* Ga4O8Ti (space group C2/m): DFT (r2SCAN) energy of formation -2.37 eV/atom
* (BixIn1−x)2Se3 (x = 0.639) (space group R-3m), random alloy: r²SCAN+rVV10 energy of formation -0.51 eV/atom
* NixMn1−xMoO4 (x = 0.25) (space group P2/c), random alloy: r²SCAN+U energy of formation -1.98 eV/atom
* CaMo6S8 (space group R-3): DFT (r2SCAN) energy of formation -1.03 eV/atom
* InxGa1−xN (x = 0.633) (space group P63mc), random alloy: DFT (r2SCAN) energy of formation -0.26 eV/atom
* ScxY1−xN (x = 0.369) (space group Fm-3m), random alloy: DFT (r2SCAN) energy of formation -1.98 eV/atom
* InxY1−xN (x = 0.933) (space group P63mc), random alloy: DFT (r2SCAN) energy of formation -0.20 eV/atom
* Ca2Co (space group C2/m): r²SCAN+rVV10 energy of formation 0.13 eV/atom
* CrInTe4 (space group C2/m): r²SCAN+rVV10 energy of formation -0.27 eV/atom
* Y2.5Sc2.5Ge3 (space group P63/mcm), random alloy: DFT (r2SCAN) energy of formation -0.89 eV/atom
* Y5Ir1.5Rh0.5In4 (space group Pbam), random alloy: DFT (r2SCAN) energy of formation -0.79 eV/atom
* ordered ZnSe0.8S0.2 (space group R3m): DFT (r2SCAN) energy of formation -0.87 eV/atom
* CuAu-ordered InGaP2 (space group P-4m2): DFT (r2SCAN) energy of formation -0.42 eV/atom
* ZrGexSi1−xO4 (x = 0.5) (space group I41/a), random alloy: DFT (r2SCAN) energy of formation -3.07 eV/atom
* Ti1.25Mn3.75Ge3 (space group P63/mcm), random alloy: DFT (r2SCAN) energy of formation -0.32 eV/atom
* B-type Gd2O3: DFT (r2SCAN) energy of formation -3.70 eV/atom; vs expt.: formation enthalpy = -1820 kJ/mol (powder, 298.15 K, assessed combustion calorimetry)
* Ga2HgSe2 (space group R-3m): r²SCAN+rVV10 energy of formation -0.49 eV/atom
* PaTiCl6 (space group C2/m): r²SCAN+U+rVV10 energy of formation -2.05 eV/atom
* PdBi2 (space group I4/mmm): r²SCAN+rVV10 energy of formation -0.17 eV/atom
* Ca4Ir0.5Pd0.5O6 (space group R-3c), random alloy: DFT (r2SCAN) energy of formation -2.57 eV/atom
* Ga1.958Lu0.042O3 (space group C2/m), random alloy: DFT (r2SCAN) energy of formation -2.12 eV/atom
* GaxIr1−xAs (x = 0.633) (space group F-43m), random alloy: DFT (r2SCAN) energy of formation -0.18 eV/atom
* LaLuxSc1−xO3 (x = 0.375) (space group Pnma), random alloy: DFT (r2SCAN) energy of formation -3.81 eV/atom
* Cu0.875Ag0.125GaS2 (space group I-42d), random alloy: DFT (r2SCAN) energy of formation -0.70 eV/atom